{"formula": "B-Nb2O5", "sg": "C2/c", "experiment": "Nb2O5 (orthorhombic, Pbam): band gap = 3.5 eV", "xc": "DFT (r2SCAN)", "calculated least direct gap [eV]": 3.19}
{"formula": "Zn3BeSe4", "sg": "I-42m", "xc": "hybrid DFT (HSE06)", "calculated least direct gap [eV]": 2.98, "calculated band gap with spin-orbit coupling [eV]": 2.83}
{"formula": "KBaBiO4", "sg": "I4mm, #107", "xc": "hybrid DFT (HSE06)", "calculated least direct gap [eV]": 2.91}
{"formula": "NaAl(SO4)2", "sg": "C2/m, #12", "xc": "hybrid DFT (HSE06)", "calculated least direct gap [eV]": 8.10}
{"formula": "BaLa3MgAlO8", "sg": "Amm2, #38", "xc": "hybrid DFT (HSE06)", "calculated least direct gap [eV]": 4.13, "calculated band gap with spin-orbit coupling [eV]": 3.99}
{"formula": "La2W2O9", "sg": "P-1", "xc": "hybrid DFT (HSE06)", "calculated least direct gap [eV]": 4.48}
{"formula": "GaPSe2S2", "sg": "C2", "xc": "HSE06+D3", "calculated least direct gap [eV]": 2.94, "calculated band gap with spin-orbit coupling [eV]": 2.51, "density [g/cm³]": 3.90, "energy above competing phases [meV/atom]": 2}
{"formula": "NaAgIn2Se4", "sg": "I-4, #82", "xc": "hybrid DFT (HSE06)", "calculated least direct gap [eV]": 1.61, "calculated band gap with spin-orbit coupling [eV]": 1.55}
{"formula": "Ag2CrF8", "sg": "P2_1/c, #14", "xc": "hybrid DFT (HSE06)", "calculated least direct gap [eV]": 2.61}
{"formula": "CdIn2SiAs4", "sg": "I-42m", "xc": "hybrid DFT (HSE06)", "calculated least direct gap [eV]": 0.98, "calculated band gap with spin-orbit coupling [eV]": 0.89}
{"formula": "AgCuHgSnSe4", "sg": "I-4", "xc": "r2SCANh", "calculated least direct gap [eV]": 0.33, "density [g/cm³]": 6.38, "energy above competing phases [meV/atom]": -3}
{"formula": "In5P3Te3", "sg": "Cm, #8", "xc": "hybrid DFT (HSE06)", "calculated least direct gap [eV]": 0.99, "calculated band gap with spin-orbit coupling [eV]": 0.88, "density [g/cm³]": 5.26, "energy above competing phases [meV/atom]": 32}
{"formula": "Tm2(CN2)3", "sg": "C2/m", "xc": "hybrid DFT (HSE06)", "remark": "4f levels left out", "calculated least direct gap [eV]": 3.84, "calculated band gap with spin-orbit coupling [eV]": 3.58}
{"formula": "La2(CN2)3", "sg": "C2/c", "xc": "r2SCAN+rVV10", "calculated least direct gap [eV]": 3.28}
{"formula": "CdC4HO4N3·2H2O", "sg": "P2_1/c, #14", "xc": "hybrid DFT (HSE06)", "calculated least direct gap [eV]": 5.25}
{"formula": "Sr5Ta4O15", "sg": "P-3m1, #164", "experiment": "band gap = 4.51 eV (powder, optical absorption)", "xc": "DFT (r2SCAN)", "calculated least direct gap [eV]": 3.60}
{"formula": "Ag2HgGeTe4", "sg": "I-4, #82", "xc": "hybrid DFT (HSE06)", "calculated least direct gap [eV]": 0.55}
{"formula": "Ga2SiSe", "sg": "I-42d, #122", "xc": "hybrid DFT (HSE06)", "calculated least direct gap [eV]": 1.78, "calculated band gap with spin-orbit coupling [eV]": 1.65, "density [g/cm³]": 4.38, "energy above competing phases [meV/atom]": 43}
{"formula": "Ba4CaCrSi8B4O28", "sg": "Fmm2, #42", "xc": "PBE0", "calculated least direct gap [eV]": 5.51, "density [g/cm³]": 3.69, "energy above competing phases [meV/atom]": 4}
{"formula": "SrAl4O7", "sg": "C2/c, #15", "experiment": "SrAl4O7 (C2/c): optical gap = 5.11 eV (powder, doped with 15% Dy3+, combustion synthesis, UV absorption)", "xc": "hybrid DFT (HSE06)", "calculated least direct gap [eV]": 5.59}
{"formula": "Li2Ga3SbO8", "sg": "R-3m, #166", "xc": "DFT (r2SCAN)", "calculated least direct gap [eV]": 3.72}
{"formula": "La5Ir2O12", "sg": "C2/m, #12", "xc": "hybrid DFT (HSE06)", "calculated least direct gap [eV]": 0.83}
{"formula": "BiTaO4", "sg": "P-1, #2", "experiment": "band gap = 3.06 eV (powder, UV-vis diffuse reflectance); BiTaO4 (phase not stated): density = 9.149 g/cm³ (from XRD lattice parameters)", "xc": "hybrid DFT (HSE06)", "calculated least direct gap [eV]": 4.27, "density [g/cm³]": 9.19, "energy above competing phases [meV/atom]": 13}
{"formula": "Ba8Ti3Nb4O24", "sg": "P3m1, #156", "xc": "hybrid DFT (HSE06)", "calculated least direct gap [eV]": 3.57, "calculated band gap with spin-orbit coupling [eV]": 3.56}
{"formula": "CaAl2O4", "sg": "P2_1, #4", "xc": "hybrid DFT (HSE06)", "calculated least direct gap [eV]": 6.12}
{"formula": "LiUNbO6", "sg": "P2_1/c, #14", "xc": "hybrid DFT (HSE06)", "calculated least direct gap [eV]": 3.87}
{"formula": "CdInPS", "sg": "R3m, #160", "xc": "HSE06+D3", "calculated least direct gap [eV]": 1.68, "calculated band gap with spin-orbit coupling [eV]": 1.64, "density [g/cm³]": 4.89, "energy above competing phases [meV/atom]": 14}
{"formula": "ordered BeGeAs0.5P1.5", "sg": "C2, #5", "xc": "hybrid DFT (HSE06)", "calculated least direct gap [eV]": 1.81, "calculated band gap with spin-orbit coupling [eV]": 1.44}
{"formula": "VBO4", "sg": "I-4, #82", "xc": "hybrid DFT (HSE06)", "calculated least direct gap [eV]": 4.55}
{"formula": "BaZn(CN2)2", "sg": "Pbca", "xc": "hybrid DFT (HSE06)", "calculated least direct gap [eV]": 5.10}
{"formula": "Cd2OS", "sg": "I-42d, #122", "xc": "hybrid DFT (HSE06)", "calculated least direct gap [eV]": 1.32, "calculated band gap with spin-orbit coupling [eV]": 1.32, "density [g/cm³]": 5.58, "energy above competing phases [meV/atom]": 46}
{"formula": "BaGa2As2", "sg": "P21/c", "experiment": "BaGa2As2 (phase not stated): density = 5.53 g/cm³ (200 K, calculated from X-ray cell)", "xc": "hybrid DFT (HSE06)", "calculated least direct gap [eV]": 1.83, "calculated band gap with spin-orbit coupling [eV]": 1.70, "density [g/cm³]": 5.44, "energy above competing phases [meV/atom]": -24}